According to DFT-r2SCAN, Hg₃Te₂(011̄1) [P3̄m1] (remark: perhaps lowered by a distortion) has a surface energy of 0.07 J/m².
According to r2SCAN+rVV10, BaYI₅ [P2₁/m] has a density of 4.87 g/cm³, an energy above competing phases of 73 meV/atom and a cohesive energy of 3.73 eV/atom.
In experiments on MgGa2O4 (spinel, Fd-3m), the density is 5.298 g/cm³ (X-ray density). According to DFT-r2SCAN, MgGa2O4 [R3m] has a density of 5.23 g/cm³ and a cohesive energy of 5.04 eV/atom.
According to VASP (PBEsol with hybrid band edges), Cd-doped AlAs (10^19 cm⁻³) grown at 900 °C with an anion share of 0.85 has a log10 of the holes per cm³ of 18.08, a log10 of the solubility per cm³ of 18.79 and a supersaturation of 0.0785 eV.
Experimentally, Na3VO4 (phase not stated) has a formation enthalpy of -2.2774 eV/atom (298 K). At the DFT-r2SCAN level, sodium orthovanadate [Pmn2₁] shows a formation energy of -2.36 eV per atom.
When TiTeSe (CdI2 type, P-3m1) is measured, the density is 5.79 g/cm³ (X-ray diffraction). At the r2SCAN+D4 level, TiTeSe [C2/m] shows a density of 5.59 g/cm³, an energy above competing phases of -3 meV/atom and a states at Fermi level of 0.26 per eV per atom.
According to DFT-r2SCAN, RhPd₈B [P3̄1m] has a formation energy of -0.09 eV per atom.
At the DFT-r2SCAN level, Zr₅Sn₁₃O₃₆ [P1̄] shows a volume of 12.1 Å³ per atom.
In the lab, CoSi2 (Fm-3m) shows a formation enthalpy of -24.6 kcal/mol (298 K). According to DFT-PBE, CaF2-type cobalt disilicide has a formation energy of -0.47 eV per atom.
At the r2SCAN+rVV10 level, YInF6 [P21/m] shows a volume of 11.6 Å³ per atom.
At the r2SCAN+rVV10 level, BiZnO₂Cl [P2₁/m] shows a hole mass in the heaviest direction of 5.80 mₑ, a holes' distance to the next band at their edge of 0.51 eV, an electrons' least distance to the next band, among the states near their edge of 0.43 eV and a holes' least distance to the next band, among the states near their edge of 0.00 eV.
According to DFT-r2SCAN, L21 Ni₂HfGa(110) (spin polarisation off) has a surface energy of 1.79 J/m².
According to our DFT code (PBEsol), HfO2: monoclinic HfO2 with 1 F, 3 O and 1 Si added, and 1 Hf removed, in charge state −1, structure 18b832 has an energy from the start of -2.59 eV.
Experiment gives BaBiO2Cl (Cmcm) a band gap of 3.71 eV (powder, UV-vis diffuse reflectance). According to DD-r2SCANH with spin-orbit coupling, BaBiO₂Cl [Cmcm] has a theoretical band gap of 5.11 eV.
According to DFT-r2SCAN, CaZnSi₅As [P3̄m1] has a mean surface energy of the equilibrium shape of 0.88 J/m², a share of the equilibrium shape on its main form of face of 44 %, a flatness of the equilibrium shape of 1.8, an elongation of the equilibrium shape of 1, a sphericity of the equilibrium shape of 0.83 and a formation energy of a 5 nm particle of -0.125 eV per atom.
According to r2SCAN ΔSCF with a full core hole, H3CO–Si–Si(NH)–OCH3 dimers at +1.5% strain has a N 1s shift of -1.16 eV and a Si 2p shift of the right atom of 1.13 eV.
According to DFT-r2SCAN, MgO [Fm-3m] has a magnetic moment of 0.00 μB per atom.
According to DFT-PBE, Zr₂Sn₂C [R3̄m] has a density of 7.18 g/cm³, an energy above competing phases of 48 meV/atom, a cohesive energy of 5.92 eV/atom and a states at Fermi level of 0.29 per eV per atom.
At the DFT code (r2SCAN) level, GaN doped to 10^16.5 cm⁻³ with beryllium, grown at 1400 °C in 10^0 bar of hydrogen with the anion chemical potential a fraction 1 of the way from the anion-poor to the anion-rich limit, and subsequently annealed at 800 °C (remark: hydrogen from H2 or its compound with the anion, whichever gives it the lower chemical potential) shows a Fermi level at 300 K of 0.230 eV and an acceptor level of 0.218 eV.
In experiments on Ni2B (I4/mcm), the formation enthalpy is -63.8 kJ/mol (tetragonal, 298 K). At the DFT-r2SCAN level, dinickel boride [I4/mcm] shows a formation energy of -0.29 eV per atom.
At the r2SCAN+rVV10 level, TbAlCl₆ [R3̄] shows a volume of 23.6 Å³ per atom.
According to our DFT code (PBE, 216 sites), the NV⁻ center in 3C-SiC with C at a back site under (+0.6, +0.6, 0)% strain has a zero-field splitting D of 914.8 MHz and a rhombic splitting E of 198 MHz.
According to r2SCAN+rVV10, ZnSnS₃ [Cmc2₁] has a density of 4.30 g/cm³, an energy above competing phases of 103 meV/atom and a cohesive energy of 3.48 eV/atom.
According to DFT-r2SCAN, BaPr₃Ni₄ [P2/c] (spin polarisation off) has a volume of 24.3 Å³ per atom.
According to DFT-r2SCAN, SrCaZnF6 [Cmcm] has a theoretical least direct gap of 5.86 eV.
At the DFT-r2SCAN level, NaSrSb [P4/nmm] shows a density of 3.98 g/cm³, an energy above competing phases of 25 meV/atom and a cohesive energy of 2.81 eV/atom.
At the Tsu-Esaki tunnelling with the PBEsol/HSE06 barrier and PBEsol band mass level, WC on 2.6 nm HfO2 and 0.4 nm SiO2, cap plane with 1 Y, oxygen plane with 2 N shows a log10 of the gate leakage of -5.76 A/cm².
At the DFT code (r2SCAN) level, CuInSe₂:Mg ([Mg] = 10^18 cm⁻³, growth temperature 600 °C, anion share 1, Cu share 1) shows a log10 of the solubility per cm³ of 21.09 and a supersaturation of -0.537 eV.
According to DFT-r2SCAN, silver sulfide bromide [R3̄c] has a formation energy of -0.22 eV per atom.
According to DFT-r2SCAN, Li₃Sr₃Zn₂P₂ [R3m] has a volume of 23.1 Å³ per atom.
At the r2SCAN+D4 level, LaTeBr [Pmmn] shows a theoretical least direct gap of 2.42 eV.
According to DFT-PBE, BaIr(101̄0) [P6₃/mmc] has a work function of 2.01 eV.